First-principles data

At the DFT (LDA) level, Ge1 Si1 Ta1 (space group Fdd2) shows a lattice parameter a of 4.825 angstrom, a length of lattice vector b of 8.703 angstrom, a cell length c of 8.485 angstrom, a crystal density of 10.50 g/cc, a nearest-neighbor distance averaged over all atoms of 2.564 angstrom and a minimum interatomic distance of 2.540 angstrom.
At the DFT-r2SCAN level, the Zn(Au) defect (8-fold site) in Au3 Ni3 Sn2 (space group R-3m) (8.33% Zn-doped) shows a lattice parameter a of 4.317 angstrom, a cell length c of 23.89 angstrom, a mean distance between the dopant and its 8 nearest neighbours of 2.663 angstrom and a volumetric strain based on volume per atom of -1.017 %.
At the DFT-PBEsol level, the C(N) defect (site 4 of 8) in Ge1 N4 Si2 (space group Pm) (6.25% C-doped) shows a lattice parameter a of 7.769 angstrom, a length of lattice vector b of 2.980 angstrom, a cell length c of 7.765 angstrom, a mean distance between the dopant and its 3 nearest neighbours of 1.830 angstrom and a volumetric strain based on volume per atom of 1.138 %.
According to DFT-PBE, an atomically thin sheet of B1 C8 (dopants on nearby sites) has a lattice parameter a of 7.548 angstrom, a vertical distance between the top and bottom atoms of 0.000 angstrom and a minimum distance between the two boron atoms of 1.586 angstrom.
At the DFT-PBEsol level, the Na(Li) defect (3-fold site) in ordered LiCd0.5Zn0.5F3 (space group R3) (substituted fraction x = 1/8) shows a lattice parameter a of 5.284 angstrom, a cell length c of 14.19 angstrom, a mean distance between the dopant and its 3 nearest neighbours of 2.145 angstrom and a volumetric strain based on volume per atom of 2.938 %.
According to DFT-PBEsol, YSc2N3 (space group P-3m1) has a lattice parameter a of 3.253 angstrom and a cell length c of 7.967 angstrom.
At the DFT-PBEsol level, Se substituting for Sb (site 2 of 4) in Ga3Al2AsSb4 (space group Imm2) (12.5% Se) shows a lattice parameter a of 4.279 angstrom, a length of lattice vector b of 4.277 angstrom, a cell length c of 29.89 angstrom, a mean distance between the dopant and its 4 nearest neighbours of 2.580 angstrom and a volumetric strain based on volume per atom of -1.092 %.
According to DFT-PBEsol, the N(O) defect in antiperovskite Ca3PbO (space group Pm-3m) (substituted fraction x = 1/7) has a lattice parameter a of 4.812 angstrom, a mean distance between the dopant and its 6 nearest neighbours of 2.369 angstrom and a volumetric strain based on volume per atom of 0.502 %.
According to DFT-PBE, YB2C2 (space group C2/m) has a lattice parameter a of 7.561 angstrom, a length of lattice vector b of 7.572 angstrom and a cell length c of 3.576 angstrom.
According to DFT-PBE, Ga substituting for Si (site 5 of 7) in SnSi7C8 (space group R3m) (4.76% Ga) has a lattice parameter a of 3.162 angstrom, a cell length c of 62.48 angstrom, a mean distance between the dopant and its 4 nearest neighbours of 2.020 angstrom and a volumetric strain based on volume per atom of 0.759 %.
At the DFT-PBEsol level, ordered Hf0.25Ti0.75N (space group C2/m) shows a lattice parameter a of 10.03 angstrom, a length of lattice vector b of 3.035 angstrom, a cell length c of 5.270 angstrom, a crystal density of 7.946 g/cc, a nearest-neighbor distance averaged over all atoms of 2.100 angstrom and a lattice angle β of the conventional cell of 99.91 °.
According to PBE+D3(BJ), Mo2 S3 Se3 W1 (space group Cm) has a lattice parameter a of 12.57 angstrom, a length of lattice vector b of 3.218 angstrom, a cell length c of 9.713 angstrom, a crystal density of 7.035 g/cc, a nearest-neighbor distance averaged over all atoms of 2.442 angstrom and a lattice angle β of the conventional cell of 121.6 °.
According to DFT-PBE, Al1 Ba2 Sb1 (space group Amm2) has a lattice parameter a of 4.573 angstrom, a length of lattice vector b of 5.246 angstrom, a cell length c of 12.64 angstrom, a crystal density of 4.635 g/cc, a nearest-neighbor distance averaged over all atoms of 3.235 angstrom and a minimum interatomic distance of 2.879 angstrom.
At the DFT-PBEsol level, ordered Sn0.25Si0.25Ge0.5 (space group R3m) shows a lattice parameter a of 4.118 angstrom and a cell length c of 40.52 angstrom.
According to DFT-PBEsol, the N(O) defect in anti-CdCl2-type Cs2O (14.3% N-doped) has a lattice parameter a of 4.162 angstrom, a cell length c of 20.93 angstrom, a mean distance between the dopant and its 6 nearest neighbours of 2.914 angstrom and a volumetric strain based on volume per atom of 3.156 %.
According to PBE+D3(BJ), V2CO2 (space group I-4m2) has a lattice parameter a of 3.096 angstrom, a cell length c of 12.44 angstrom, a crystal density of 4.062 g/cc, a nearest-neighbor distance averaged over all atoms of 1.817 angstrom and an average spacing between adjacent layers of 6.221 angstrom.
At the rev-vdW-DF2 level, the In(Mo) defect (next to 6 Te) in Mo1 Se1 Te1 (space group P-6m2) (substituted fraction x = 1/8) shows a lattice parameter a of 3.402 angstrom, a cell length c of 14.18 angstrom, a mean distance between the dopant and its 6 nearest neighbours of 2.959 angstrom and a volumetric strain based on volume per atom of 3.917 %.
At the DFT-r2SCAN level, Ta substituting for Ti in TiNbGe2 (space group Cmmm) (12.5% Ta) shows a lattice parameter a of 3.632 angstrom, a length of lattice vector b of 4.757 angstrom, a cell length c of 7.616 angstrom, a mean distance between the dopant and its 4 nearest neighbours of 2.621 angstrom and a volumetric strain based on volume per atom of 0.279 %.
At the DFT-PBEsol level, Nb2CSn MAX phase shows a lattice parameter a of 3.228 angstrom and a cell length c of 13.76 angstrom. When Nb2CSn (P63/mmc) is measured, a = 3.241, c = 13.802 Å.
At the DFT-r2SCAN level, Mg substituting for In in TlInBi2 (space group Pmma) (25% Mg) shows a lattice parameter a of 4.947 angstrom, a length of lattice vector b of 5.029 angstrom, a cell length c of 9.941 angstrom, a mean distance between the dopant and its 12 nearest neighbours of 3.451 angstrom and a volumetric strain based on volume per atom of -1.765 %.
According to DFT-PBE, 2H-CuInO2 (space group P63/mmc) has a lattice parameter a of 3.360 angstrom and a cell length c of 11.68 angstrom.
At the DFT-r2SCAN level, vanadium at the Sn position (site 1 of 3) in ordered Sn1.5GeSi0.5N4 (space group Pm) (11.1% V-doped) shows a lattice parameter a of 8.357 angstrom, a length of lattice vector b of 3.198 angstrom, a cell length c of 8.391 angstrom, a mean distance between the dopant and its 4 nearest neighbours of 1.859 angstrom and a volumetric strain based on volume per atom of -1.342 %.
At the DFT-r2SCAN level, the Hg(Ga) defect in As2 Ga1 K2 Na1 (space group C2/c) (substituted fraction x = 1/4) shows a lattice parameter a of 9.466 angstrom, a length of lattice vector b of 15.00 angstrom, a cell length c of 6.681 angstrom, a mean distance between the dopant and its 4 nearest neighbours of 2.746 angstrom and a volumetric strain based on volume per atom of 1.671 %.
According to DFT-PBE, W substituting for Nb in ferroelectric LiNbO3 (space group R3c) (1 in 8) has a lattice parameter a of 5.188 angstrom, a cell length c of 13.93 angstrom, a mean distance between the dopant and its 3 nearest neighbours of 1.920 angstrom and a volumetric strain based on volume per atom of -0.449 %.
At the PBE+D3(BJ) level, In substituting for Hg in cinnabar (HgS) (space group P3221) (1 in 12) shows a lattice parameter a of 4.036 angstrom, a cell length c of 9.624 angstrom, a mean distance between the dopant and its 2 nearest neighbours of 2.595 angstrom and a volumetric strain based on volume per atom of -3.357 %.
At the DFT (LDA) level, TaAs (space group I41md) shows a lattice parameter a of 3.410 angstrom, a cell length c of 11.53 angstrom, a crystal density of 12.68 g/cc, a nearest-neighbor distance averaged over all atoms of 2.580 angstrom and a minimum interatomic distance of 2.580 angstrom. As measured, it has a = 3.431, c = 11.625 Å.
According to DFT (LDA), Fe substituting for Co in Heusler MnCo2Si (space group Fm-3m) (12.5% Fe) has a lattice parameter a of 5.507 angstrom, a mean distance between the dopant and its 8 nearest neighbours of 2.380 angstrom and a volumetric strain based on volume per atom of -0.343 %.
At the DFT-PBE level, O2 Sn1 (space group P3221) shows a lattice parameter a of 5.466 angstrom, a cell length c of 6.368 angstrom, a crystal density of 4.556 g/cc, a nearest-neighbor distance averaged over all atoms of 1.963 angstrom and a minimum interatomic distance of 1.963 angstrom. Experimentally, O2 Sn1 (cassiterite (rutile type), P42/mnm) has a density of 6.8 g/cm³.
According to PBE+D3(BJ), GaNbS2Se2 (space group Pm) has a lattice parameter a of 5.758 angstrom, a length of lattice vector b of 3.481 angstrom, a cell length c of 6.444 angstrom, a crystal density of 4.958 g/cc, a nearest-neighbor distance averaged over all atoms of 2.426 angstrom and a lattice angle β of the conventional cell of 94.15 °.
At the PBE+D3(BJ) level, the P(S) defect (site 3 of 4) in ordered W0.25Mo0.75S2 (space group Pmm2) (substituted fraction x = 1/16) shows a lattice parameter a of 3.163 angstrom, a length of lattice vector b of 11.89 angstrom, a cell length c of 5.475 angstrom, a mean distance between the dopant and its 3 nearest neighbours of 2.416 angstrom and a volumetric strain based on volume per atom of -1.083 %.
According to DFT-PBEsol, ordered Hf0.5Ti0.5 (space group Cm) has a lattice parameter a of 10.93 angstrom, a length of lattice vector b of 3.058 angstrom, a cell length c of 7.116 angstrom, a crystal density of 9.772 g/cc, a nearest-neighbor distance averaged over all atoms of 2.931 angstrom and a lattice angle β of the conventional cell of 104.0 °.
According to DFT-PBE, an atomically thin sheet of Bi2 Ge1 Te4 has a lattice parameter a of 4.336 angstrom and a vertical distance between the top and bottom atoms of 11.32 angstrom.